Calculated properties

| formula | space group | system | theory | remark | result | experiment |
|---|---|---|---|---|---|---|
| Nb1 Pt1 Si2 | P4/nmm | - | HSE12s | - | density of states within about 0.2 eV of the Fermi level 0.411 states/eV per atom | - |
| Cs1 Na2 Rb1 Se1 Te1 | P4mm | - | LMBJ | - | calculated band gap 3.79 eV | - |
| Cu1 Ga1 Ir1 Zn1 | F-43m | - | PET-OMAD-S (machine-learned potential) | - | lowest optical phonon at the zone centre (negative if imaginary) 123.9 cm⁻¹ | - |
| Cd1 Se3 Te1 Zn3 | P3m1 | - | DFT (LDA) | - | energy of formation -0.52 eV/atom | - |
| Ruddlesden-Popper Ba2SnO4 | I4/mmm | - | DFT-HSE06 | - | lattice constant a 4.155 Å; lattice constant c 13.26 Å; density 6.636 g/cm³; mean distance to the nearest neighbour 2.229 Å; shortest distance from O to its first shell of neighbours 2.061 Å; longest distance from O to its first shell of neighbours 2.077 Å | a = 4.141, c = 13.283 Å (powder); Ba2SnO4 (I4/mmm): density 6.4 g/cm³ (nanostructure, experimental, nanocrystalline powder, hydrostatic in toluene) |
| Bi1 Br1 Ca4 Te2 | I4/mmm | - | r2SCAN+D4 | - | lowest optical phonon at the zone centre (negative if imaginary) 53.20 cm⁻¹; mean electronic relative permittivity 6.422; long-wavelength refractive index (mean over directions) 2.534 | - |
| KTaO3 | Pm-3m | +2.4% shear strain between [001] and [110] | rev-vdW-DF2 | - | calculated band gap 2.08 eV | unstrained KTaO3 (perovskite, Pm-3m): band gap 3.5 eV (approximate) |
| PtInF6 | C2/m | - | DFT (LDA) | doubtful: the average over energy may be far from the value at the Fermi level itself, and can even change the other way | density of states within about 0.2 eV of the Fermi level 0.620 states/eV per atom | - |
| Ca2WSeO8 | I-4 | - | DFT-PBEsol | - | volume 12.6 Å³/atom | - |
| ordered Mg0.8Zn0.2O | Immm | -1% biaxial strain parallel to (010) | DD-PBE0 | - | calculated smallest direct gap 6.662 eV | - |
| Nb3Cu2 | I4/mmm | at 4 GPa | HISS | - | density of states within about 0.2 eV of the Fermi level 0.444 states/eV per atom | - |
| Gd2 O7 Si2 | C2/m | - | PET-OMat-S (machine-learned potential) | - | volume 13.8 Å³/atom | Gd2 O7 Si2 (P-1): volume 12.29 Å³/atom (diffraction) |
| Hf2 S2 Se2 Te2 Zr1 | C2/m | - | HSE06+D3(BJ) | - | energy of formation -1.46 eV/atom | - |
| La2 O6 Pd1 Zn1 | R-3 | - | r2SCAN+rVV10 | - | energy of formation -2.48 eV/atom | - |
| Bi4 S1 Se1 Te4 | P2/m | - | rVV10 | - | volume 33.4 Å³/atom | - |
| Ba4Cu | Pm-3m | on the lattice of Ba4Pt | DFT-PBEsol | - | density of states within about 0.2 eV of the Fermi level 1.208 states/eV per atom; Drude plasma energy (mean over directions) 2.038 eV; resistivity times mean free path, ρλ (mean over directions) 36.23 10⁻¹⁶ Ω m² | - |